We ran r2SCAN meta-GGA on GeBi2Se2Te2 [Imm2] and found that its volume is 31.9 Å³/atom. We ran DFT (PBEsol) on VMoN2 [Pmm2] and found that its calculated band gap is 0.00 eV. When Ba2LaRuO6 [R-3] (at 10 GPa) is calculated with PBE0@PBE, the magnetization M is 0.30 Bohr magnetons per atom. We ran DFT (PBE) on CuBiCl4 [C2/m] (remark: doubtful: it includes the strain energy of another functional's geometry) and found that its formation energy per atom is -0.73 eV per atom. We ran vdW-DF-C09 on Ag5Pb2O6 [P-31m] and found that its average DOS within approximately ±0.4 eV of the Fermi level is 0.121 states/eV per atom. When rock salt hafnium carbide [Fm-3m] (-1% equibiaxial strain in (110)) is calculated with PET-MAD-S 1.6 (machine-learned potential), the E(ε) − E(0) is 4.007 meV atom⁻¹ and the average of the two in-plane principal stresses (tension taken as positive) is -5.178 GPa. When TiHfO4 [F-43m] (+0.5% biaxial strain in the (001) plane) is calculated with PBEsol+D3(BJ)+SOC, the volume is 26.8 Å³/atom. When KLuS2 [R-3m] (+1.5% biaxial strain in the (10-10) plane) is calculated with HSE06@PBE, the calculated minimum direct band gap is 4.299 eV. When HoRu2Ge2 [I4/mmm] is calculated with PBEsol+U, the calculated band gap is 0.00 eV. We ran DFT (PBE) on GaGeSbTe4 [I-4m2] and found that its formation energy per atom is -0.02 eV per atom. When Mn3CoP4O16 [Pm] is calculated with r2SCAN meta-GGA, the magnetization M is 0.00 Bohr magnetons per atom. When Ba2ZrPbO6 [Fm-3m] (+1.5% biaxial strain in the (111) plane, other dimensions held) is calculated with r2SCAN meta-GGA (remark: doubtful), the hole eff. mass (directional harmonic avg.) is 1.348 m0. We ran MACE-MPA-0 (machine-learned potential) on CdMgGa4O8 [F-43m] and found that its lowest optical phonon frequency at Γ (imaginary shown as negative) is 121.0 cm⁻¹. Experimentally, CdS (P63mc) has a band gap of 2.4 eV (bulk). When greenockite (cadmium sulfide) is calculated with DFT (PBE), the calculated minimum direct band gap is 1.086 eV. We ran DFT (PBE) on a sheet of Sc2SeTe2 (remark: doubtful) and found that its E_vac − E_VBM is 5.34 eV. Measurements on TiC (Fm-3m) find a Poisson's ratio of 0.19 (face centered cubic), a longitudinal speed of sound of 10.03 km/s (298 K), a transverse speed of sound of 6.1 km/s (ceramic, 96% dense, pulse-echo ultrasonic) and a Debye temperature of 935 K (single crystal, 295 K, from elastic constants, ultrasonic coherent pulse/cw velocities along [110]). When cubic titanium carbide is calculated with DFT (PBEsol), the VRH Poisson's ratio is 0.215, the vL (polycrystal) is 10.18 km s⁻¹, the S-wave velocity of the polycrystalline material is 6.132 km s⁻¹ and the Debye temperature (elastic) is 940.6 K. We ran DFT (PBE) on AlSc4N5 [I4/m] (remark: doubtful: the gap is so narrow that the bands may be inverted) and found that its hole eff. mass (directional harmonic avg.) is 0.383 m0. We ran PBE+U on Tb3Eu2CuBi3 [P63/mcm] and found that its volume is 29.5 Å³/atom. We ran PET-MAD-S 1.6 (machine-learned potential) on SnSi2Ge3 [Cm] (ordering with Cm symmetry, 50% of pairs unlike) and found that its formation energy per atom is 0.05 eV per atom. We ran DFT (PBE) on CdMn2ZnTe4 [R3m] and found that its volume is 32.5 Å³/atom. When CdGe2Cl6 [P-3m1] is calculated with DFT-LDA, the bulk modulus B is 26 GPa. We ran DFT-LDA on Sr2H2ClBr [P4mm] ([100] axis strained uniaxially by -1.6%) and found that its volume is 19.0 Å³/atom. Experimentally, GeO2 (P3121) has a formation enthalpy of -1.9164 eV/atom (hexagonal, 298 K, fluorine bomb calorimetry). We ran SevenNet-0 (machine-learned potential) on alpha-quartz germanium dioxide and found that its formation energy per atom is -1.67 eV per atom. We ran LAK on K2BaGeO4 [C2] (lattice parameters set to K2PbGeO4 values) and found that its calculated band gap is 3.45 eV.